Cu2O (Pn-3m, #224), uniaxial [111] strain of +3%, laterally clamped by GW (G₀W₀@PBE) -> computed bandgap energy 1.14 eV [expt.: unstrained Cu2O (Pn-3m): band gap 2.1 eV (direct)]
wurtzite CdS by GGA-PBE (remark: without LO-TO splitting) -> highest Γ-point phonon frequency 277 cm^-1 [expt.: CdS (F-43m): highest zone-centre phonon 246 cm⁻¹ (film, 4.1 nm, 100 K, in situ resonant Raman)]
CdI2-type HfSe2, under 4 GPa pressure by optB86b-vdW (remark: without LO-TO splitting) -> highest Γ-point phonon frequency 228 cm^-1
CaTaSbO6 (F-43m) by GGA-PBEsol -> electron effective mass 0.37 m_e
TiSn4S9Se (P3m1, #156) by GGA-PBE (remark: doubtful: it includes the strain energy of another functional's geometry) -> formation enthalpy -0.47 eV/atom
Cd5S4Se (R3m, #160), under 2 GPa pressure by GGA-PBE -> volumetric strain -3.498 %
Pd (Fm-3m) by GGA-PBEsol -> C44 78.85 GPa, ν_H 0.381, isotropic aggregate V_P 4.811 km s⁻¹, transverse sound velocity v_t of the polycrystalline aggregate 2.113 km s⁻¹, elastic Debye temperature θ_D 290.7 K [expt.: C44 71.73 GPa (fcc, single crystal, 300 K, adiabatic), Poisson's ratio 0.39 (polycrystal, 295 K), longitudinal speed of sound 4540 m/s (fcc, 293 K), transverse speed of sound 1900 m/s (fcc), Debye temperature 275 K (from elastic constants, elastic constants extrapolated to 0 K)]
LiMgAuSn (F-43m) by PET-OMat-S (machine-learned potential) -> average volume per atom 18.6 Å3/atom [expt.: volume 16.89 Å³/atom (diffraction)]
FeCoPdMn (Pmmm, #47) by PET-OMat-S (machine-learned potential) (remark: without LO-TO splitting) -> highest Γ-point phonon frequency 267 cm^-1
AgBiPCl (Pmn2_1, #31), uniaxial [100] strain of +1.5%, laterally clamped by PBE+D3(BJ) -> average nearest-neighbor distance ⟨d_NN⟩ 2.559 Å, d_min(Bi–first shell) 2.726 Å, distance from Bi to its farthest first-shell neighbor 3.232 Å
MoSn3S8 (R-3m, #166), +1.2% equibiaxial strain in (0001) by r²SCAN -> near-Fermi-level density of states (DOS, window half-width ≈ 0.4 eV) 0.449 states/eV per atom, strain energy per atom 1.733 meV per atom, mean in-plane stress (negative in compression) 1.003 GPa
CdZnSe2 (R3m, #160) by PBE0@PBE -> computed direct band gap 2.279 eV [expt.: CdZnSe2 (alloy, F-43m): band gap 2.1 eV (experimental value quoted from Adachi's 2009 compilation)]
BiIn2SbTe6 (R3m, #160), +1% equibiaxial strain in (001) by PBE+D3(BJ) -> average volume per atom 31.6 Å3/atom
IrSi (P213) by GGA-PBEsol (remark: without LO-TO splitting) -> highest Γ-point phonon frequency 356 cm^-1
SnSi7 (P-4m2, #115) by r²SCAN -> computed bandgap energy 0.46 eV
TaNbC2 (P-6m2, #187), +2.4% equibiaxial strain in (11-20), other strain components zero by PET-OMat-S (machine-learned potential) -> strain energy per atom 26.79 meV per atom, mean in-plane stress (negative in compression) 14.50 GPa
cubic GaAs by GGA-PBE -> cell length a 5.747 Å, mass per unit volume 5.061 g/cc, average nearest-neighbor distance ⟨d_NN⟩ 2.489 Å [expt.: a = 5.653 Å (zincblende, 300 K), density 5.32 g/cm³ (cubic, 298 K)]
IrPS (Pmn21) by PET-MAD-S 1.6 (machine-learned potential) -> average volume per atom 15.7 Å3/atom
TiSiC2 (P3m1, #156) by GGA-PBE -> harmonic mean of the directional hole effective masses 0.745 m_e
W2CoNi (Pmmm, #47), +2.25% equibiaxial strain in (001) by GGA-PBE -> distance from Co to its farthest first-shell neighbor 2.730 Å, strain perpendicular to the (001) plane -1.199 %
InGa4P5 (Imm2, #44), ε_[100] = +3%, uniaxial by GGA-PBE -> computed bandgap energy 1.07 eV
InTe, sheet by SCAN -> computed bandgap energy 1.57 eV
ScGe2SbTe5 (P3m1, #156), ε_[11-20] = +2.4%, uniaxial by rev-vdW-DF2 -> cell length a 4.222 Å, lattice parameter c 16.94 Å, mass per unit volume 5.947 g/cc, average nearest-neighbor distance ⟨d_NN⟩ 2.918 Å, d_min(Te–first shell) 2.885 Å, distance from Te to its farthest first-shell neighbor 3.275 Å
Hf4SSe7 (Cm), -1.2% biaxial strain in the (100) plane by rev-vdW-DF2 (remark: doubtful: the gap is so narrow that the bands may be crossed or inverted) -> computed direct band gap 0.213 eV
YSiGeNbS8 (I-4m2, #119) by HSE06@PBE -> computed bandgap energy 1.65 eV
Al4Ga3N5As2 (R3m, #160) by GGA-PBEsol -> computed bandgap energy 0.00 eV
YAl3B4N8 (Pmm2, #25) by PBE+D3(BJ) -> average volume per atom 10.5 Å3/atom
ilmenite-type ZnSiO3 (R-3, #148) by GGA-PBE -> mass per unit volume 5.026 g/cc, average nearest-neighbor distance ⟨d_NN⟩ 1.834 Å, cell length a 4.808 Å, lattice parameter c 14.01 Å, average of the 6 shortest interatomic distances from the Si site 1.811 Å [expt.: density 5.253 g/cm³ (ilmenite, X-ray density, powder X-ray diffraction), a = 4.746, c = 13.757 Å (ilmenite)]
Hf2Ti3O10 (R-3m, #166), keeping the Hf2Zr3O10 lattice by GGA-PBE -> average nearest-neighbor distance ⟨d_NN⟩ 2.148 Å, average of the 8 shortest interatomic distances from the Ti site 2.175 Å
NbZr2O6 (P-3m1, #164), +1% equibiaxial strain in (11-20) by GGA-PBE -> average volume per atom 11.0 Å3/atom
FeWN2 (P-6m2, #187) by GGA-PBEsol -> average volume per atom 9.3 Å3/atom
NaFeAs (P4/nmm, #129), -2.4% equibiaxial strain in (001) by MACE-MPA-0 (machine-learned potential) -> strain energy per atom 6.992 meV per atom, mean in-plane stress (negative in compression) -2.874 GPa